First-principles data

Calculations on rutile-type manganous fluoride with PBE+U yield a largest spin moment on one atom of 4.682 μB. In experiments on MnF2 (P42/mnm), the ordered moment is 5 μB (rutile, for Mn).

With DFT-r2SCAN, we obtain for RhCuAl4 (P4/mmm) a density of 4.622 g/cm³, a mean distance to the nearest neighbour of 2.525 Å, a lattice constant a of 4.254 Å, a lattice constant c of 5.447 Å and a mean distance from the Rh site to its 10 nearest neighbours of 2.565 Å.

Calculations on a free-standing 2D crystal of Hf2TiS5Se with SCAN yield a theoretical smallest direct gap of 0.671 eV.

Calculations on MgSiN2 (P3m1) with PET-OMat-S (machine-learned potential) yield a volume of 11 Å³ per atom.

With DFT-PBEsol, we obtain for rock-salt caesium chloride (Fm-3m) (-1% biaxial strain parallel to (001)) (remark: without LO-TO splitting) a highest zone-center phonon frequency of 107 cm⁻¹. In experiments on CsCl (Pm-3m), the highest zone-centre phonon is 101 cm⁻¹ (film, far-infrared transmission).

Calculations on AlB2-type ScB2 (P6/mmm) with rev-vdW-DF2 yield a density of states within about 0.2 eV of the Fermi level of 0.309 states/eV per atom, a mean Fermi velocity of 5.935 10⁵ m/s, a shear modulus (Hill average) of 196.5 GPa, a Young's modulus (Hill average) of 439.7 GPa, an elastic constant C11 of 495.5 GPa and an elastic constant C12 of 46.97 GPa. Measurements on it find a Young's modulus of 480 GPa (experiment quoted from Levchenko et al.).

Calculations on ZB indium monophosphide (ε_[001] = +0.8%, uniaxial) with PET-OMat-S+D3(BJ) (machine-learned potential) yield an energy relative to the unstrained cell of 0.316 meV/atom and a uniaxial stress, positive in tension of 0.459 GPa.

Calculations on CaSrZr2O6 (Cmmm) with SevenNet-0+D3(BJ) (machine-learned potential) (remark: without LO-TO splitting) yield a highest zone-center phonon frequency of 762 cm⁻¹.

With DFT-PBEsol, we obtain for Si2GeSb4 (P21/m) (remark: doubtful: it includes the strain energy of another functional's geometry) a formation energy of 0.3 eV per atom.

Calculations on a free-standing 2D crystal of MoSSe (ε_biax = +1% in plane) with PET-OMat-S (machine-learned potential) yield an energy relative to the unstrained cell of 2.707 meV/atom and a mean in-plane stress, positive in tension of 1.399 N/m.

With DFT-PBEsol, we obtain for nickel monoxide (NiO) (R-3m) (+1% biaxial strain parallel to (11-20)) a net magnetic moment of 0.0 μB per atom.

With DFT-PBE, we obtain for AuCu2Sn (Amm2) (-1% biaxial strain parallel to (001)) a longest distance from Sn to its first shell of neighbours of 3.205 Å and a strain normal to the (001) plane of 1.855 %.

Calculations on Bi3SbSe3Te3 (Pm) with PBE+rVV10L (remark: doubtful: it includes the strain energy of another functional's geometry) yield a formation energy of -0.3 eV per atom.

With r2SCAN+rVV10, we obtain for GaB5N5As (P3m1) (at the lattice parameters of GaB5N5P) a density of states within about 0.4 eV of the Fermi level of 0.272 states/eV per atom.

Calculations on PtPdGeSi (Pm) with DFT (LDA) yield a density of states within about 0.2 eV of the Fermi level of 0.246 states/eV per atom.

Calculations on W2MoN3 (P3m1) with rVV10+SOC yield a density of states within about 0.4 eV of the Fermi level of 0.683 states/eV per atom.

With PET-OMAD-S (machine-learned potential), we obtain for InGaAlN3 (Cc) a volume of 12 Å³ per atom.

With rev-vdW-DF2, we obtain for Sb (Pm-3m) (started as R-3m) a volume of 30 Å³ per atom. Experimentally, it has a volume of 31.55 Å³/atom (diffraction).

Calculations on ZnGeTe2 (R-3m) with DFT (LDA) yield an elastic Debye temperature of 237.3 K.

With DFT-r2SCAN, we obtain for HgZnGa4S8 (C2) (under an applied pressure of 3 GPa) a hole mass (harmonic mean over directions) of 0.463 m_e.

Calculations on 2H-metallic silver (hexagonal close-packed starting structure) with EAM (force field) yield a bulk modulus of 105 GPa. Measurements on Ag (fcc, Fm-3m) find a bulk modulus of 100 GPa (commercial purity).

Calculations on Cu4InGa3O8 (P-3m1) (+2% biaxial strain parallel to (10-10)) with DFT-PBEsol yield a theoretical smallest direct gap of 0.931 eV.

With MACE-MPA-0 (machine-learned potential), we obtain for PbBi2SnO6 (R3) (+2% biaxial strain in the (10-10) plane, other dimensions held) an energy relative to the unstrained cell of 5.329 meV/atom and a mean in-plane stress, positive in tension of 2.357 GPa.

With DFT-PBEsol, we obtain for RbFeCl3 (P63/mmc) a net magnetic moment of 0.8 μB per atom.

Calculations on Ru2PS (Pmm2) with DFT-PBE yield a density of states within about 0.2 eV of the Fermi level of 0.573 states/eV per atom and a mean Fermi velocity of 3.321 10⁵ m/s.

With DFT (LDA), we obtain for Na6SbBi (P-6m2) (-1% uniaxial strain along [0001]) a theoretical band gap of 0.2 eV.

With DFT-HSE06, we obtain for AlInN2 (C2/m) a theoretical band gap of 2.8 eV. Measurements on Al0.5In0.5N (alloy, wurtzite, P63mc) find an optical gap of 2.56 eV (film, sputtered on sapphire, degenerate n-type 10^20-10^21 cm-3, Burstein-Moss shifted).

Calculations on LiCuO (I4/mmm) (+3.38% shear strain between [110] and [001]) with WC yield a theoretical smallest direct gap of 1.724 eV.

Calculations on Pb7S4Se3 (R3m) with PET-OMat-S (machine-learned potential) yield a volume of 28 Å³ per atom.

With PBE+D3(BJ), we obtain for Bi4O4Cl3Br (Amm2) (biaxially strained by +3% in the (001) plane, cell otherwise fixed) (remark: doubtful) a hole mass (harmonic mean over directions) of 2.067 m_e.

With SevenNet-l3i5+D3(BJ) (machine-learned potential), we obtain for hafnium germanate (HfGeO4) (P-4m2) a formation energy of -2.4 eV per atom.

Calculations on Ag3Cu3Sn2 (Pmm2) (+4.5% shear strain between [010] and [001]) with DFT-PBE yield a mean distance to the nearest neighbour of 2.781 Å, a shortest distance from Sn to its first shell of neighbours of 2.802 Å and a longest distance from Sn to its first shell of neighbours of 3.123 Å.